Computed values

IrCo4Ni2 (R3m), -2% biaxial strain in the (0001) plane | PBEsol | calculated electronic band gap: 0.00 eV
Cd3Zn3Se5Te (P3m1) | LDA | calculated electronic band gap: 0.18 eV
CaZrPb2O6 (F-43m) | LDA | cell volume per atom: 14.2 Å^3/atom
tungsten silicide (Pnma) | r2SCAN | cell volume per atom: 14.1 Å^3/atom; vs expt.: WSi2 (I4/mmm): volume 13.48 Å³/atom (diffraction)
NpNi2 (R-3m) | SCAN+rVV10 | D(E) averaged from about 0.4 eV below to about 0.4 eV above E_F: 1.831 states/eV per atom | maximum local spin moment: 3.587 μ_B
davemaoite (monocalcium silicate) (Pm-3m), uniaxial [001] strain of -1.5% | PBEsol | direction-averaged hole mass m_h (harmonic mean): 0.870 mₑ | E(ε) − E(0): 1.958 meV/atom | uniaxial stress σ (positive in tension): -4.579 GPa
NbAlMo6 (P4/mmm), +4.5% biaxial strain in the (001) plane | rVV10 | D(E) averaged from about 0.2 eV below to about 0.2 eV above E_F: 1.086 states/eV per atom
Y3N2 (R-3m) | MACE-MPA-0 (machine-learned potential) (remark: doubtful: the cell is unstable against strain in DFT) | elastic modulus C44: 12.39 GPa | Poisson's ratio ν_H in the Hill approximation: 0.294
PtRhNiAl3 (P4mm) | SevenNet-l3i5 (machine-learned potential) | lowest ω_opt(Γ) (< 0 if imaginary): 55.71 1/cm
InAlS2 (Cm) | HSE06 | formation energy from the elements: -0.88 eV per atom
Fe5Mn3 (I4/mmm) | MACE-MPA-0 (machine-learned potential) | bulk elastic modulus: 107 GPa
In2Al2PAs3 (Cmmm) | LAK | calculated electronic band gap: 0.00 eV
PbSnZnSe3 (P3m1) | PET-OMat-S (machine-learned potential) | formation energy from the elements: -0.44 eV per atom
Si5Ge4Sn (Imm2), +2.4% uniaxial strain along [001], other dimensions held | PBEsol | E(ε) − E(0): 4.781 meV/atom | uniaxial stress σ (positive in tension): 2.952 GPa
MnCo2Pd (P3m1) | PET-OMat-S (machine-learned potential) | formation energy from the elements: 0.10 eV per atom
RbKBrI (P4/mmm), (110) plane strained biaxially by +1.6% | PBE0@PBE | calculated direct band gap: 5.817 eV